Compound, Space group, System, Theory, Remark, Result, experimental value
B1 barium sulfide, -, -, GW (G0W0 from PBEsol), -, calculated direct band gap 3.516 eV, "smallest direct gap = 3.94 eV (NaCl type, single crystal, 2 K, direct gap at X point)"
ZrWAlC, P63mc, on the lattice of NbWAlC, DFT-PBEsol, -, room-temperature resistivity 28.3 μΩ·cm, -
AlB2-type titanium diboride, P6/mmm, under 4.5 GPa, PET-OMat-S (machine-learned potential), -, mean atomic volume 8.4 A^3/atom, TiB2 (P6/mmm) at ambient pressure: volume = 8.55 Å³/atom (diffraction)
SiGe, P-6m2, -, DFT-PBEsol, without LO-TO splitting, top zone-centre optical mode 462 cm-1, "Si0.5Ge0.5 (diamond-type random alloy, Fd-3m): highest zone-centre phonon = 490 cm⁻¹ (film, 300 K, Raman scattering)"
Ba1 Ga1 Ge1 H1, P3m1, -, HSE06@PBE, -, calculated VBM–CBM gap 0.60 eV, -
Ga1 In2 P3, P3m1, -, DFT-PBEsol, -, incompressibility 71 GPa, -
Ge1 Ru1 Ta1, P4/nmm, -, DFT-PBEsol, -, mean atomic volume 15.6 A^3/atom, -
C1 Ge1 Mo1 W1, P3m1, -, DFT (LDA), -, mean atomic volume 12.5 A^3/atom, -
BeTe, F-43m, -, CHGNet 0.3.0 (machine-learned potential), -, mean atomic volume 22.5 A^3/atom, -
D019 Mg3Cd, -, -, DFT-PBEsol, -, C44 24.76 GPa; Poisson's ratio from the Hill-averaged bulk and shear moduli 0.261; longitudinal wave velocity of the polycrystalline aggregate 4.630 km/s; transverse sound velocity v_t of the polycrystalline aggregate 2.633 km/s; θ_D from elastic constants 315.2 K, "Debye temperature = 290 K (calorimetric, low-temperature limit)"
C1 N1 Na1 O1, R3m, under 7.5 GPa, DFT (LDA), -, mean atomic volume 11.0 A^3/atom, C1 N1 Na1 O1 (R3m) at ambient pressure: volume = 13.93 Å³/atom (diffraction)
Al1 Cu2 Mo1, F-43m, -, AM05, -, total magnetic moment per atom 0.00 μB/atom, -
Cl1 Rb1 Se3, R3m, -, SevenNet-l3i5 (machine-learned potential), doubtful: it relaxed to a cell whose proportions differ from the given one's by over 8%, C11 26.79 GPa; C12 36.80 GPa; C13 9.95 GPa; C33 13.28 GPa; C44 -2.02 GPa, -
w-BN, P63mc, -, DFT-PBEsol, -, m_h* (harmonic average over directions) 0.693 m0; isotropic shear modulus μ (Hill approximation) 389.7 GPa; VRH-averaged elastic modulus E 875.6 GPa; C11 952.4 GPa; C12 140.7 GPa; C13 62.21 GPa, "BN (cubic, F-43m): shear modulus = 405 GPa (polycrystal, 298 K); BN (hexagonal, P63/mmc): Young's modulus = 84 GPa (ceramic, hot-pressed, parallel direction)"
hexagonal lanthanum oxide, -, under 10 GPa, GW (G0W0 from PBE), -, calculated VBM–CBM gap 5.23 eV, "La2O3 (hexagonal, P-3m1) at ambient pressure: band gap = 5.8 eV"
Ag3 Cl4 Rb1, Pm-3m, -, DFT-PBEsol, -, one-third of the trace of the high-frequency dielectric tensor 4.557; long-wavelength index of refraction (isotropic average) 2.135; Δn (n_e − n_o) 0.000, -